* lithium aluminate (space group R-3m): GW (G0W0 from PBE) calculated energy gap 6.01 eV
* RuMoN (space group P4/nmm): DFT-PBEsol (remark: doubtful) c-axis resistivity–mean free path product 26.36 10⁻¹⁶ Ω m²
* cubic perovskite yttrium orthoaluminate: DFT-PBE m<sub>e</sub>* 0.47 m₀
* corundum-type indium oxide, (0001)-plane biaxial strain: +3.6%: LAK m<sub>e</sub>* 0.17 m₀ [measured: unstrained In2O3 (Ia-3): electron mass = 0.3 m_e (crystalline)]
* ScK<sub>2</sub>BO<sub>4</sub> (space group F-43m): MS2 atomic volume 15.3 Å³ per atom
* Au<sub>2</sub>LiNaSe<sub>2</sub> (space group P4mm): DFT-HSE06 calculated energy gap 0.20 eV
* CuScS<sub>2</sub> (space group P3m1), -2.4% axial strain in the [0001] direction: DFT-PBEsol mean transverse strain ε<sub>trans</sub> 0.681 %
* Ni<sub>6</sub>FeMn (space group Fm-3m), (001)-plane biaxial strain: -1.5%: DFT-PBEsol volumetric mass density 9.086 g/cc, mean NN distance 2.438 Å, distance from manganese to the closest atom in its first coordination shell 2.438 Å, longest Mn bond length in the first coordination shell 2.477 Å, lattice strain perpendicular to the (001) planes 1.651 %
* GaInN<sub>2</sub> (space group P3m1), (0001)-plane biaxial strain: +2.4%: DFT-PBE calculated direct gap E<sub>g</sub>,dir 0.286 eV [measured: In0.5Ga0.5N (alloy, wurtzite, P63mc): band gap = 1.75 eV (film, 295 K, optical absorption)]
* Al<sub>2</sub>PSb (space group R3m): PET-OMat-S (machine-learned potential) minimum optical phonon frequency ω<sub>min</sub> at the Γ point (imaginary modes negative) 65.57 cm-1
* Al<sub>3</sub>Pd<sub>5</sub> (space group Pbam): MEAM (force field) atomic volume 13.5 Å³ per atom
* GaInAg<sub>2</sub>S<sub>4</sub> (space group I-4): DFT-PBEsol Hill-averaged shear modulus G<sub>H</sub> 18.82 GPa, VRH Young's modulus 51.66 GPa, elastic tensor component C<sub>11</sub> 84.00 GPa, elastic tensor component C<sub>12</sub> 60.73 GPa, elastic tensor component C<sub>13</sub> 59.67 GPa